Calculated properties

At the r²SCAN level, monoclinic Sr₃Ir₂O₇ (space group P2/c) shows a largest local moment of 0.35 μ_B, a magnetization of 0.00 T and an energy by which FM order is favored over the best competing order of -3 meV per magnetic atom. Measurements on Sr3Ir2O7 (Ccce) find an ordered moment of 0.36 μB (for Ir). At the r2SCAN+U level, orthorhombic NiSeO₄ (space group Cmcm) shows a largest local moment of 1.72 μ_B, a magnetization of 0.00 T and an energy by which FM order is favored over the best competing order of -12 meV per magnetic atom. At the r2SCAN+rVV10 level, KV2Mo2O8(AsO4) (space group P1) shows a largest local moment of 1.45 μ_B, a magnetization of 0.00 T and an energy by which FM order is favored over the best competing order of -5 meV per magnetic atom. At the r2SCAN+U level, triclinic MgFe₅V₆O₂₄ (space group P1) (remark: the magnetic order is undecided) shows a largest local moment of 3.97 μ_B and an energy by which FM order is favored over the best competing order of -6 meV per magnetic atom. According to HSE, LiTiSiO4 (space group Pnma) (remark: the magnetic order is undecided) has a largest local moment of 0.72 μ_B, a magnetization of 0.00 T and an energy by which FM order is favored over the best competing order of 0.0 meV per magnetic atom. At the r2SCANh level, tetragonal BaCuO₂ (space group P4₂/mmc) shows a largest local moment of 0.57 μ_B and a magnetization of 0.00 T. According to r²SCAN, Y5Cu4Zr10N20 (space group C2/m) (remark: the magnetic order is undecided) has a largest local moment of 0.12 μ_B, a magnetization of 0.02 T and an absolute value of the spin polarization at EF of 57 %. At the r2SCAN+U level, Ba4Mn3Cr(SO4)8 (space group C2) (remark: the magnetic order is undecided) shows a largest local moment of 4.28 μ_B, a magnetization of 0.02 T and an energy by which FM order is favored over the best competing order of -1 meV per magnetic atom.